When CdAl2S4 (I-4) is measured, the band gap is 4.2 eV (tetragonal, approximate). According to DFT-HSE06, thiogallate-type CdAl2S4 has a computed band-gap energy of 3.88 eV.
According to DD-r²SCANH, Ca5Si2N6 [C2/m] has a computed band-gap energy of 4.16 eV.
At the DFT-r2SCAN level, ZnBe2F6 [C2, #5] shows a computed band-gap energy of 6.78 eV.
At the DFT-HSE06 level, Na2CaHfO4 [Cm] shows a computed band-gap energy of 5.61 eV.
At the DFT-HSE06 level, Hg2Te3O8 [C2/c, #15] shows a computed band-gap energy of 4.00 eV.
At the DFT-HSE06 level, Li5OBr3 [P4/mmm, #123] shows a computed band-gap energy of 6.00 eV.
At the DFT-r2SCAN level, ordered Na0.5Li0.5RaF3 [P4/mmm, #123] shows a computed band-gap energy of 7.51 eV.
At the DFT-HSE06 level, cubic antiperovskite K3AuO shows a computed band-gap energy of 1.45 eV.
According to G0W0 with spin-orbit coupling, NaSbP2Se6 [P21, #4] has a computed band-gap energy of 2.49 eV.
At the DFT-HSE06 level, GaSeBr [P21/c] shows a computed band-gap energy of 3.38 eV.
At the DFT-HSE06 level, LiMnAuTe2 [P3m1, #156] shows a computed band-gap energy of 1.20 eV.
At the DFT-HSE06 level, ordered CuIn0.5Ga0.5S2 [I-42m, #121] shows a computed band-gap energy of 1.43 eV.
According to r²SCAN+rVV10, MoTeO5 [Pc, #7] (spin-unpolarized) has a computed band-gap energy of 1.25 eV.
At the BEEF-vdW level, TiMo [I4/mmm, #139] shows a computed band-gap energy of 0.00 eV.
At the DFT-HSE06 level, TlTaF6 [R-3, #148] shows a computed band-gap energy of 6.27 eV.
In the lab, Ca2CdAs2 (Cmc21) shows a band gap of 1.0 eV (UV/vis absorption). According to GW (G0W0 from r²SCAN), Ca2CdAs2 [Cmc21, #36] has a computed band-gap energy of 1.86 eV.
According to DFT-r2SCAN, NbSi [Cmcm, #63] has a computed band-gap energy of 0.00 eV.
At the DFT-HSE06 level, orthorhombic perovskite NaMgH3 shows a computed band-gap energy of 4.53 eV.
According to DD-RSH-CAM with spin-orbit coupling, Ba2ZnSe3 [Pnma, #62] has a computed band-gap energy of 2.97 eV.
According to GW (G0W0 from r²SCAN), CaLaN2H [R3m, #160] has a computed band-gap energy of 2.74 eV.
According to DFT-r2SCAN, Sr2PdPtP2 [Imm2, #44] has a computed band-gap energy of 0.00 eV.
According to DFT-HSE06, AgLaOTe [P4/nmm, #129] has a computed band-gap energy of 2.40 eV.
According to DFT-HSE06, diaspore (AlO(OH)) [Pnma] has a computed band-gap energy of 7.64 eV.
According to DFT-HSE06, Li2SO4·H2O [P21] has a computed band-gap energy of 7.70 eV.
According to DFT-r2SCAN, NaBa2N [P-3m1, #164] has a computed band-gap energy of 0.00 eV.
At the DD-r²SCANH with spin-orbit coupling level, Ca3SbAs [R-3, #148] shows a computed band-gap energy of 2.24 eV.
According to DFT-HSE06, NaCaP [P-62m, #189] has a computed band-gap energy of 2.06 eV.
At the GW (G0W0 from r²SCAN) level, SnAsBr [P3m1, #156] (start: r²SCAN) shows a computed band-gap energy of 2.17 eV.
According to r²SCANh, NaNbMoO6 [R3, #146] has a computed band-gap energy of 3.54 eV.
According to DFT-HSE06, Na2LiPr3Cl12 [P3, #143] (remark: 4f levels left out) has a computed band-gap energy of 5.75 eV.
At the DFT-HSE06 level, LiAuS [Fddd, #70] shows a computed band-gap energy of 2.22 eV.
At the DFT-r2SCAN level, FrAlSi2O6 [C2221, #20] shows a computed band-gap energy of 5.23 eV.